compound	symmetry	case	method	result	measured
HfNbSi	Ima2	-	TM	N(E) within ~0.4 eV of E_F 0.557 states/eV per atom	-
Er2 Ga1 Ir3	R-3m	-	r²SCAN	magnetization M 1.00 μB/atom	-
H1 K1 O3 S1	P-1	-	HSE06	volume per atom 14.2 Å³/atom	-
Pt1 S1 Se3 Zr1	Cm	-	optB88-vdW	average electron effective mass 0.49 m0	-
boron monoselenide	-	2D sheet, two layers, parallel, Se over B	r2SCAN+rVV10	interlayer binding energy E_b of the two sheets 0.262 J m⁻²	-
Pd2 V1	Immm	-	r²SCAN	volume per atom 14.1 Å³/atom	volume = 14.18 Å³/atom (diffraction)
O8 P1 Sc2 V1	P2/c	2 + 2 superlattice	CHGNet 0.3.0 (machine-learned potential)	shear modulus (VRH average) 45.76 GPa; polycrystalline Young's modulus (Hill) 124.7 GPa; VRH Poisson's ratio 0.362; isotropic aggregate V_P 7.644 km s⁻¹; isotropic aggregate V_S 3.553 km s⁻¹; θ_D from the mean sound velocity 528.6 K	-
Mo1 Nb1 Se4	R3m	2 + 2 superlattice	r2SCAN+D3(BJ)	volume per atom 21.1 Å³/atom	-